First-principles data

Within HSE06 hybrid DFT, BiBaKO4 [P4/nmm] is found to have a computed least direct gap of 2.66 eV.
Within HSE06 hybrid DFT, CuC4H4O4·H2O [P-1] is found to have a computed least direct gap of 4.20 eV.
Within HSE06 hybrid DFT, BeZnSe2 [I-42d] is found to have a computed least direct gap of 3.61 eV.
Ag3AsSe4 [Pmn21] was studied in HSE06 hybrid DFT, where its computed least direct gap equals 0.98 eV.
Al2MgSiN4 [Pc] was studied in HSE06 hybrid DFT, where its computed least direct gap equals 5.47 eV.
Within HSE06 hybrid DFT, MnK2S2 [Ibam] is found to have a computed least direct gap of 3.69 eV.
Within HSE06 hybrid DFT, Ga3CuP2Se2 [C2] is found to have a computed least direct gap of 1.60 eV.
Experiment gives In2S3 (I41/amd) a density of 4.63 g/cm³. Experiment gives In2S3 (β, I41/amd) a smallest direct gap of 2.03 eV (300 K, optical). In2S3 [R-3c] was studied in HSE06 hybrid DFT, where its computed least direct gap equals 1.70 eV, its density equals 4.89 g/cm³ and its energy above competing phases equals 33 meV/atom.
Within HSE06+D3, AsCl3 [P212121] is found to have a computed least direct gap of 5.36 eV, a density of 2.69 g/cm³ and an energy above competing phases of -295 meV/atom.
ordered Hg0.4Cd0.6Se0.2S0.8 [Imm2] was studied in HSE06 hybrid DFT, where its computed least direct gap equals 1.15 eV and its computed band gap with spin-orbit coupling equals 1.12 eV.
VSrNaO4 [Cmcm] was studied in HSE06 hybrid DFT, where its computed least direct gap equals 5.29 eV.
Within HSE06 hybrid DFT, wolframite-type TaInO4 is found to have a computed least direct gap of 5.53 eV, a density of 8.25 g/cm³ and an energy above competing phases of -54 meV/atom.
Experiment gives Sr3BiN (Pm-3m) a band gap of 0.89 eV (powder, diffuse reflectance). Within HSE06 hybrid DFT, Sr3BiN [Pm-3m] is found to have a computed least direct gap of 0.94 eV.
Within HSE06 hybrid DFT, WRb2S4 [Pnma] is found to have a computed least direct gap of 2.76 eV.
WMnMg2O6 [R3] was studied in HSE06 hybrid DFT, where its computed least direct gap equals 3.43 eV, its density equals 5.86 g/cm³ and its energy above competing phases equals 16 meV/atom.
Within r2SCAN+U+rVV10, CuBa2F6 [Cmce] is found to have a computed least direct gap of 2.84 eV.